First-principles data

orthorhombic Zn2CdS3 (Imm2, #44), biaxially strained by +0.5% in the (100) plane
functional: GGA-PBEsol
cell volume per atom: 21.3 Å³/atom

Ge3SiO8 (Cmmm)
functional: MACE-MPA-0 (machine-learned potential)
cell volume per atom: 9.3 Å³/atom

tetragonal MnCaSi (P4/nmm, #129)
functional: GGA-PBEsol
cell volume per atom: 19.2 Å³/atom
experiment: volume = 20.82 Å³/atom (diffraction)

trigonal CdSiCS (P3m1, #156)
functional: MACE-MPA-0 (machine-learned potential)
cell volume per atom: 18.8 Å³/atom

orthorhombic ZrSiO4 (Cmmm, #65)
functional: GGA-PBE
cell volume per atom: 10.5 Å³/atom
experiment: ZrSiO4 (I41/amd): volume = 10.97 Å³/atom (diffraction)

tetragonal Ti2LaKO6 (I-42m, #121), +1% [001] uniaxial strain
functional: PBEsol+U
cell volume per atom: 12.0 Å³/atom

Ta2NiS5 (Cmcm), +0.5% biaxial strain in the (010) plane
functional: PBE+D3(BJ)
cell volume per atom: 19.1 Å³/atom

monoclinic TiNbO4 (P2_1/c, #14)
functional: GGA-PBEsol
cell volume per atom: 11.1 Å³/atom